Simulation summary

tetragonal Cu1 Ga2 Ta1 [#123] / revTPSS / volume: 14.3 Å³/atom
AlAsO3 [R-3] / hybrid DFT (HSE06) / volume: 14.5 Å³/atom
tetragonal Cu15 La16 Sb32 V1 [#121] / r2SCAN+rVV10 / volume: 24.9 Å³/atom
Pr2ZnBi4 [P-4m2] / DFT (r2SCAN) / volume: 30.2 Å³/atom
tetragonal Be1 Hg4 Se5 [#82] / DFT (r2SCAN) / volume: 26.4 Å³/atom
tetragonal Fe47 Ge16 Li1 [#139] / DFT (r2SCAN) / volume: 12.3 Å³/atom
cubic Ge1 Ni7 Si16 [#225] / DFT (r2SCAN) / volume: 13.7 Å³/atom
monoclinic Mn1 Ni2 Te3 [#11] / r2SCAN+rVV10 / volume: 22.1 Å³/atom
eta-AuSn4 [#68] / DFT (r2SCAN) / volume: 25.5 Å³/atom [experiment: AuSn4 (Aea2): volume 24.84 Å³/atom (diffraction)]
MgZr4N3 [P63/mmc], no spin / DFT (r2SCAN) / volume: 15.0 Å³/atom
TbNi4Cu [Cmmm] / DFT (r2SCAN) / volume: 13.4 Å³/atom
Zn2SiO4 [I-42d] / DFT (r2SCAN) / volume: 11.3 Å³/atom [experiment: Zn2SiO4 (R-3): volume 12.52 Å³/atom (diffraction)]
Gd3Bi2O8 [Cm] / r2SCAN+rVV10 / volume: 15.4 Å³/atom
rhombohedral Gd5 N1 [#166] / r2SCAN+rVV10 / volume: 27.9 Å³/atom
tetragonal Ca5 Si3 [#140] / DFT (r2SCAN) / volume: 26.9 Å³/atom [experiment: volume 27.13 Å³/atom (diffraction)]
orthorhombic Cd2 Mg1 Se3 [#44] / r2SCAN+rVV10 / volume: 27.5 Å³/atom
Sr4Sn11MoO16 [P1] / DFT (r2SCAN) / volume: 18.6 Å³/atom
triclinic Fe1 S6 Ta2 [#1] / r2SCAN+U+rVV10 / volume: 20.1 Å³/atom
triclinic C5H8O5N2 [#2] / r2SCAN+rVV10 / volume: 8.4 Å³/atom [experiment: volume 8.94 Å³/atom (294 K, diffraction)]
orthorhombic B4 Re1 Tb1 [#55] / DFT (r2SCAN) / volume: 10.4 Å³/atom
rhombohedral Bi1 In24 S48 Sc7 [#146] / r2SCANh / volume: 22.1 Å³/atom
orthorhombic Si3 Zr2 [#69] / DFT (r2SCAN) / volume: 17.1 Å³/atom
2H-CuAlO2 [P63/mmc] / r2SCAN+U+rVV10 / volume: 9.8 Å³/atom [experiment: volume 9.99 Å³/atom (diffraction)]
orthorhombic As1 Rb1 [#19] / DFT (r2SCAN) / volume: 35.0 Å³/atom [experiment: volume 34.27 Å³/atom (diffraction)]
rhombohedral Ba16 O48 Re1 Ti12 Zr3 [#160] / DFT (r2SCAN) / volume: 13.4 Å³/atom
orthorhombic F4 Li1 Sb1 [#19], no spin / r2SCAN+rVV10 / volume: 13.1 Å³/atom
Pr2NbSbO8 [I-4m2] / DFT (r2SCAN) / volume: 16.2 Å³/atom
tetragonal Ce1 In6 Pb1 Pt2 [#139] / r2SCAN+rVV10 / volume: 23.5 Å³/atom
tetragonal Sb1 V2 [#129] / DFT (r2SCAN) / volume: 18.5 Å³/atom
rhombohedral Hf2 N2 Zr1 [#166] / DFT (LDA) / volume: 13.5 Å³/atom
Zr2Au3 [P4/nmm] / r2SCAN+rVV10 / volume: 19.0 Å³/atom
monoclinic Fe5 Li4 Ni2 O12 [#4] / r2SCAN+U / volume: 9.3 Å³/atom